Simulation summary

Crystal, Space group, System, Method, Remark, Result, experimental value
TiPt₂S₃Se₃, P3m1, biaxially strained by +0.8% in the (0001) plane, rev-vdW-DF2, -, "near-Fermi-level density of states (DOS, window half-width ≈ 0.2 eV) 0.213 states/eV per atom; strain energy Es 1.171 meV per atom; average in-plane stress (tensile positive) 1.171 GPa", -
MoN, P63/mmc, -, SevenNet-0 (machine-learned potential), -, C44 115.2 GPa; Poisson's ratio (Voigt–Reuss–Hill average) 0.346; vL (polycrystal) 7.504 km s⁻¹; polycrystalline transverse sound velocity 3.643 km s⁻¹; θD from elastic constants 561.5 K, -
C17H22B10, P-1, at 1.5 GPa, MACE-MPA-0+D3(BJ) (machine-learned potential), -, mean atomic volume 9 Å3/atom, "C17H22B10 (P-1) at ambient pressure: volume = 9.63 Å³/atom (293 K, diffraction)"
YLuH2O2S2, Pm, +2.4% biaxial strain in the (001) plane, SCAN, -, electron effective mass 1.39 m_0, -
Ti₄IrZn₃ intermetallic, Pmmm, -, optB88-vdW, doubtful: it includes the strain energy of another functional's geometry, formation energy per atom -0.4 eV atom⁻¹, -
NbW3Mo, Fmm2, +1% uniaxial strain along [010], MACE-MPA-0 (machine-learned potential), -, strain energy Es 1.593 meV per atom; uniaxial stress σ (positive in tension) 3.110 GPa, -
Cu₂SiSe₃, Cc, biaxially strained by +4.5% in the (100) plane, PBEsol+D3(BJ), -, calculated energy gap 0.2 eV, -
Li₂ZnBr₂I₂, P1, uniaxial strain ε = +1% along [010], SG4, -, electron effective mass 0.38 m_0, -